First-principles data

When monoclinic As2BaNi2 (space group C2/m) is calculated with DFT (PBE), the cell parameter a is 12.45 Å, the unit-cell edge length b is 4.169 Å, the c-axis length is 4.183 Å, the theoretical density is 6.553 g/cm3, the average nearest-neighbor distance ⟨d_NN⟩ is 2.571 Å and the cell angle beta (conventional cell) is 109.2 deg.
We ran PBE+U on SmV4Cu3O12 (space group C2/m) and found that its cell parameter a is 10.50 Å, its unit-cell edge length b is 7.438 Å, its c-axis length is 7.421 Å and its cell angle beta (conventional cell) is 134.6 deg.
We ran DFT (PBEsol) on RuSnS4 (space group Cmmm) and found that its cell parameter a is 7.943 Å, its unit-cell edge length b is 8.009 Å, its c-axis length is 3.762 Å, its theoretical density is 4.830 g/cm3 and its average nearest-neighbor distance ⟨d_NN⟩ is 2.370 Å.
We ran DFT (PBEsol) on hexagonal BaMoS3 (space group P63/mmc) ((11-20)-plane biaxial strain: +1.6%) and found that its cell parameter a is 6.703 Å, its c-axis length is 5.848 Å, its theoretical density is 4.874 g/cm3, its average nearest-neighbor distance ⟨d_NN⟩ is 2.601 Å, its minimum distance from S to its nearest neighbors is 2.428 Å and its d_max from S to its first coordination shell is 2.437 Å.
We ran DFT (PBE) on monoclinic Ba2CoH6O6 (space group P21/c) ((010)-plane biaxial strain: +3.6%) and found that its cell parameter a is 6.189 Å, its unit-cell edge length b is 6.282 Å, its c-axis length is 10.67 Å, its theoretical density is 4.220 g/cm3, its average nearest-neighbor distance ⟨d_NN⟩ is 1.274 Å and its minimum distance from Co to its nearest neighbors is 2.039 Å. In the lab, Ba2CoH6O6 (P21/c) shows a = 6.085 Å (298 K, diffraction, on the paper's own axes).
We ran DFT (PBEsol) on cubic Laves phase LaAl2 (space group Fd-3m) (at 6 GPa) and found that its cell parameter a is 7.868 Å, its theoretical density is 5.261 g/cm3, its average nearest-neighbor distance ⟨d_NN⟩ is 2.942 Å, its minimum distance from La to its nearest neighbors is 3.262 Å, its d_max from La to its first coordination shell is 3.407 Å and its volume strain ε_V is -7.053 %. As measured, LaAl2 (Fd-3m) at ambient pressure has a density of 4.74 g/cm³ (X-ray density). As measured, LaAl2 (MgCu2 type, Fd-3m) at ambient pressure has a = 8.13 Å.
We ran DFT (PBEsol) on trigonal Cu2InO4Sc (space group P-3m1) and found that its cell parameter a is 3.253 Å, its c-axis length is 11.41 Å, its theoretical density is 5.573 g/cm3, its average nearest-neighbor distance ⟨d_NN⟩ is 1.895 Å, its minimum distance from Sc to its nearest neighbors is 2.122 Å and its d_max from Sc to its first coordination shell is 2.122 Å.
When orthorhombic Al4AsP2Sb (space group Pmm2) is calculated with DFT (PBE), the cell parameter a is 4.055 Å, the unit-cell edge length b is 8.123 Å, the c-axis length is 5.734 Å, the theoretical density is 3.223 g/cm3, the average nearest-neighbor distance ⟨d_NN⟩ is 2.453 Å and the minimum distance from Al to its nearest neighbors is 2.424 Å.
When monoclinic GeO7Sc2Si (space group Cm) ((001)-plane biaxial strain: +1.5%) is calculated with DFT (PBEsol), the cell parameter a is 6.575 Å, the unit-cell edge length b is 8.742 Å, the c-axis length is 4.761 Å, the theoretical density is 3.770 g/cm3, the average nearest-neighbor distance ⟨d_NN⟩ is 1.758 Å and the minimum distance from Ge to its nearest neighbors is 1.741 Å.
When tetragonal Ba3Sn2 (space group P43212) is calculated with DFT (PBEsol), the cell parameter a is 6.558 Å, the c-axis length is 17.81 Å, the theoretical density is 5.631 g/cm3 and the average nearest-neighbor distance ⟨d_NN⟩ is 3.288 Å.
When tetragonal CuLaNdO4 (space group I4mm) is calculated with DFT (PBE), the cell parameter a is 3.985 Å, the c-axis length is 12.27 Å, the theoretical density is 6.997 g/cm3, the average nearest-neighbor distance ⟨d_NN⟩ is 2.192 Å, the minimum distance from Cu to its nearest neighbors is 1.993 Å and the d_max from Cu to its first coordination shell is 1.993 Å.
When rhombohedral Ba3CoNdO6 (space group R-3c) is calculated with PBE+U, the cell parameter a is 10.34 Å and the c-axis length is 11.69 Å.
When In4AlP5 (space group Imm2) (at 4 GPa) is calculated with DFT (PBE), the cell parameter a is 4.066 Å, the unit-cell edge length b is 20.34 Å, the c-axis length is 5.743 Å, the theoretical density is 4.482 g/cm3, the average nearest-neighbor distance ⟨d_NN⟩ is 2.452 Å and the minimum distance from P to its nearest neighbors is 2.346 Å.
When monoclinic LiNa2S6Sc3 (space group P2/m) (under 5 GPa) is calculated with DFT (PBE), the cell parameter a is 6.284 Å, the unit-cell edge length b is 3.717 Å, the c-axis length is 8.998 Å, the theoretical density is 3.005 g/cm3, the average nearest-neighbor distance ⟨d_NN⟩ is 2.520 Å and the minimum distance from Li to its nearest neighbors is 2.437 Å.
We ran DFT (PBE) on monoclinic Fe5P4Ti3 (space group Pm) and found that its cell parameter a is 5.925 Å, its unit-cell edge length b is 3.579 Å, its c-axis length is 6.701 Å and its cell angle beta (conventional cell) is 90.80 deg.
We ran r2SCAN meta-GGA on MgCdZnO3 (space group Cm) (+0.5% biaxial strain in the (001) plane) and found that its cell parameter a is 12.40 Å, its unit-cell edge length b is 3.357 Å, its c-axis length is 7.954 Å, its theoretical density is 5.194 g/cm3, its average nearest-neighbor distance ⟨d_NN⟩ is 2.004 Å and its minimum distance from Mg to its nearest neighbors is 1.946 Å.
We ran DFT (PBEsol) on spinel Fe2GeO4 and found that its cell parameter a is 8.344 Å, its theoretical density is 5.678 g/cm3, its average nearest-neighbor distance ⟨d_NN⟩ is 1.876 Å, its minimum distance from O to its nearest neighbors is 1.787 Å and its d_max from O to its first coordination shell is 1.787 Å. In experiments on Fe2GeO4 (Fd-3m), a = 8.405 Å (8 K, synchrotron X-ray powder diffraction) and the density is 5.51 g/cm³ (spinel, calculated from cell).
We ran rev-vdW-DF2 on trigonal Ge2SeSnTe2 (space group P3m1) and found that its cell parameter a is 4.224 Å, its c-axis length is 10.72 Å, its theoretical density is 5.997 g/cm3 and its average nearest-neighbor distance ⟨d_NN⟩ is 2.866 Å.
When monoclinic AsCo2S2Sb (space group P21) ((001)-plane biaxial strain: -1.6%) is calculated with DFT (PBE), the cell parameter a is 5.624 Å, the unit-cell edge length b is 5.629 Å, the c-axis length is 5.761 Å, the theoretical density is 6.896 g/cm3, the average nearest-neighbor distance ⟨d_NN⟩ is 2.309 Å and the minimum distance from As to its nearest neighbors is 2.371 Å.
We ran DFT (PBE) on rhombohedral Ni3PbS2Sn (space group R-3m) ((0001)-plane biaxial strain: -1.2%) and found that its cell parameter a is 5.458 Å, its c-axis length is 14.14 Å, its theoretical density is 7.731 g/cm3, its average nearest-neighbor distance ⟨d_NN⟩ is 2.364 Å, its minimum distance from Sn to its nearest neighbors is 2.729 Å and its d_max from Sn to its first coordination shell is 2.729 Å.
When GeGa2Te4 (space group I-4m2) (at 3 GPa) is calculated with DFT (PBEsol), the cell parameter a is 5.647 Å, the c-axis length is 11.04 Å, the theoretical density is 6.818 g/cm3, the average nearest-neighbor distance ⟨d_NN⟩ is 2.758 Å and the mean Ga-site bond distance (CN = 6) is 2.800 Å.
We ran DFT (PBEsol) on C14 Laves phase Fe2Nb ((0001)-plane biaxial strain: -3%) (remark: doubtful) and found that its cell parameter a is 4.574 Å, its c-axis length is 7.940 Å, its theoretical density is 9.444 g/cm3, its average nearest-neighbor distance ⟨d_NN⟩ is 2.420 Å, its minimum distance from Fe to its nearest neighbors is 2.243 Å and its d_max from Fe to its first coordination shell is 2.399 Å. Measurements on unstrained Fe2Nb (C14 (MgZn2 type), P63/mmc) find a = 4.83, c = 7.88 Å.
When BiSb3Se3Te3 (space group R3m) is calculated with PBE+D3(BJ), the cell parameter a is 4.179 Å, the c-axis length is 58.10 Å, the theoretical density is 6.769 g/cm3, the average nearest-neighbor distance ⟨d_NN⟩ is 2.947 Å, the minimum distance from Se to its nearest neighbors is 2.822 Å and the d_max from Se to its first coordination shell is 3.074 Å.
We ran DFT (PBE) on Nb2CN (space group Imma) (-0.5% uniaxial strain along [100]) and found that its cell parameter a is 4.407 Å, its unit-cell edge length b is 4.457 Å, its c-axis length is 17.96 Å, its theoretical density is 7.976 g/cm3, its average nearest-neighbor distance ⟨d_NN⟩ is 2.190 Å and its minimum distance from C to its nearest neighbors is 2.172 Å.
We ran DFT (PBEsol) on monoclinic LiVS2 (lithium vanadium disulfide) (space group C2/m) and found that its cell parameter a is 5.807 Å, its unit-cell edge length b is 3.340 Å, its c-axis length is 6.389 Å, its theoretical density is 3.433 g/cm3, its average nearest-neighbor distance ⟨d_NN⟩ is 2.423 Å and its cell angle beta (conventional cell) is 107.8 deg.
We ran DFT (PBEsol) on a sheet of BiTeCl and found that its cell parameter a is 4.215 Å, its average nearest-neighbor distance ⟨d_NN⟩ is 2.945 Å, its height difference Δz between the highest and lowest atoms is 3.370 Å, its minimum distance from Te to its nearest neighbors is 3.010 Å and its d_max from Te to its first coordination shell is 3.010 Å.
We ran DFT (PBEsol) on trigonal CrN3NbTi (space group P3m1) and found that its cell parameter a is 3.004 Å, its c-axis length is 7.234 Å, its theoretical density is 6.897 g/cm3 and its average nearest-neighbor distance ⟨d_NN⟩ is 2.088 Å.
When Pb2Hf2N3F3 (space group Pmmm) (at 16 GPa) is calculated with DFT (PBE), the cell parameter a is 3.927 Å, the unit-cell edge length b is 4.122 Å, the c-axis length is 8.449 Å, the theoretical density is 10.57 g/cm3, the average nearest-neighbor distance ⟨d_NN⟩ is 2.197 Å and the minimum distance from Hf to its nearest neighbors is 1.991 Å.
When monoclinic CoGd2Ge2 (space group C2/m) is calculated with PBE+U, the cell parameter a is 10.75 Å, the unit-cell edge length b is 4.237 Å, the c-axis length is 10.32 Å and the cell angle beta (conventional cell) is 119.2 deg.
When orthorhombic Ag2F12HfMo (space group Cmmm) (under 6 GPa) is calculated with rev-vdW-DF2, the cell parameter a is 7.006 Å, the c-axis length is 8.935 Å, the theoretical density is 5.639 g/cm3, the average nearest-neighbor distance ⟨d_NN⟩ is 1.956 Å, the minimum distance from Ag to its nearest neighbors is 2.208 Å and the d_max from Ag to its first coordination shell is 2.208 Å.
When Ga2SbAs (space group P3m1) (+3% biaxial strain in the (0001) plane) is calculated with DFT (PBE), the cell parameter a is 4.366 Å, the c-axis length is 20.46 Å, the theoretical density is 4.958 g/cm3, the average nearest-neighbor distance ⟨d_NN⟩ is 2.582 Å, the minimum distance from Sb to its nearest neighbors is 2.677 Å and the d_max from Sb to its first coordination shell is 2.703 Å.
We ran DFT (PBE) on orthorhombic Fe2La2PbZn3 (space group Cmcm) and found that its cell parameter a is 4.547 Å, its unit-cell edge length b is 16.53 Å and its c-axis length is 9.105 Å.